Simulation summary

* hexagonal GST-124 [#166]: DFT (r2SCAN) (remark: doubtful) density of states within about 0.2 eV of the Fermi energy 0.300 states/eV per atom
* MoP [P-6m2], -3% uniaxial strain along [11-20], other dimensions held: DFT-PBEsol density of states within about 0.2 eV of the Fermi energy 0.358 states/eV per atom, ⟨v$_F$⟩ 6.650 10⁵ m/s, strain energy per atom 15.22 meV per atom, applied uniaxial stress (σ > 0 for tension) -12.01 GPa
* InBi (indium monobismuthide) [#225]: DFT-PBE density of states within about 0.2 eV of the Fermi energy 0.694 states/eV per atom, ⟨v$_F$⟩ 10.24 10⁵ m/s
* CdSn2As2 [R-3m]: DFT (r2SCAN) density of states within about 0.2 eV of the Fermi energy 0.259 states/eV per atom
* Ni$_2$GaAs [#31]: DFT-PBEsol density of states within about 0.2 eV of the Fermi energy 0.393 states/eV per atom
* PbCdSe$_2$ [#99]: AM05 density of states within about 0.2 eV of the Fermi energy 0.167 states/eV per atom, ⟨v$_F$⟩ 5.570 10⁵ m/s
* HfMoVC$_2$ [#160]: SCAN density of states within about 0.2 eV of the Fermi energy 0.279 states/eV per atom
* rock salt mercury(II) selenide: DFT (LDA) density of states within about 0.2 eV of the Fermi energy 0.482 states/eV per atom, ⟨v$_F$⟩ 7.217 10⁵ m/s, G$_H$ 25.24 GPa, Young's modulus (Voigt–Reuss–Hill average) 68.60 GPa, C11 123.6 GPa, C12 59.74 GPa; vs experimental value: HgSe (F-43m): shear modulus = 14.8 GPa (isotropic average of measured elastic constants)
* Hf4SeS3Te4, sheet, +2% biaxial strain in its plane: DFT-PBE (remark: doubtful) density of states within about 0.2 eV of the Fermi energy 0.128 states/eV per atom
* Ba$_2$RuNbO$_6$ [#123], (001) biaxial strain, ε = +3%: DFT (r2SCAN) density of states within about 0.2 eV of the Fermi energy 0.246 states/eV per atom, near-E$_F$ spin polarization -67.24 %, largest local spin magnetic moment μ$_{spin}$ 1.045 Bohr magnetons
* GaAlNAs [#25], lattice parameters set to GaAlNP values: DFT-PBEsol density of states within about 0.2 eV of the Fermi energy 0.158 states/eV per atom, ⟨v$_F$⟩ 3.880 10⁵ m/s
* PdSn [Pnma], +1% biaxial strain in the (100) plane: LAK density of states within about 0.2 eV of the Fermi energy 0.231 states/eV per atom